DFT results

## TiZrO4 in I-4m2, uniaxially strained by +1% along [110], zero transverse strain
r2SCAN results
theoretical minimum direct band gap: 2.913 eV
experiment: unstrained TiZrO4 (alloy, Pbcn): band gap 3.65 eV (diffuse reflectance at room temperature)

## ZnCdSe2 in R3m, in the MgZnSe2 lattice
HSE06@PBE results
theoretical minimum direct band gap: 1.722 eV
experiment: unstrained ZnCdSe2 (alloy, F-43m): band gap 2.1 eV (experimental value quoted from Adachi's 2009 compilation)

## brownmillerite Sr2In2O5 in Ima2, +0.8% uniaxial strain along [100]
HSE06@PBE results
theoretical minimum direct band gap: 2.263 eV

## Ge7Si in P3m1
r2SCAN0 results
theoretical minimum direct band gap: 1.590 eV

## AuNaTe in P6_3/mmc, uniaxially strained by +1% along [0001], zero transverse strain
B3LYP results
theoretical minimum direct band gap: 0.579 eV

## NbHfNO3 in P2_1, -1.5% (001) biaxial strain
HSE06 results
theoretical minimum direct band gap: 3.799 eV

## orthorhombic tridymite (SiO2) in C2221, -2.4% biaxial strain in the (001) plane
HSE06@PBE results
theoretical minimum direct band gap: 7.460 eV
experiment: unstrained SiO2 (P42/mnm): optical gap 8.75 eV (single crystal, 290 K, optical absorption threshold)

## Zn5S3Te2 in C2, +1% uniaxial strain along [010]
r2SCAN results
theoretical minimum direct band gap: 2.104 eV

## wurtzite ZnSe in P6_3mc
LDA results
theoretical minimum direct band gap: 1.126 eV
experiment: band gap 2.8 eV (wurtzite)

## CdZnW2O8 in P2, +2% uniaxial strain along [010]
HSE06@PBE results
theoretical minimum direct band gap: 4.760 eV

## GeO2 in C2/m, in the TiO2 lattice
PBE results
theoretical minimum direct band gap: 0.863 eV
experiment: unstrained GeO2 (rutile, P42/mnm): band gap 4.68 eV

## GeSi15 in Amm2, +1.5% (010) biaxial strain
PBE0@PBE results
theoretical minimum direct band gap: 1.754 eV

## SnSe2, isolated sheet, biaxial in-plane strain ε = +1.2%
GLLB-SC results
theoretical minimum direct band gap: 1.886 eV

## HfSiO4 in Cmmm
r2SCAN results
theoretical minimum direct band gap: 2.512 eV

## xenotime-type LuPO4, P = 5 GPa
PBE0@PBE results
theoretical minimum direct band gap: 9.040 eV
experiment: LuPO4 (I41/amd) at ambient pressure: optical gap 8.6 eV (host exciton creation energy)

## HfSn3O8 in Cmmm
r2SCAN results
theoretical minimum direct band gap: 2.650 eV